Computed values

HfSnGeSiO8 in C2 by SevenNet-l3i5 (machine-learned potential) -> mean atomic volume 10 Å³/atom
B1 LuS by optB88-vdW -> mean atomic volume 19 Å³/atom; vs expt.: volume = 18.85 Å³/atom (diffraction)